trigonal CdZn₃O₄ (P3m1) by DFT (PBE) → computed energy gap 0.18 eV [measured: CdZn3O4 (alloy, P63mc): band gap = 2.46 eV (film, near-band-edge luminescence)]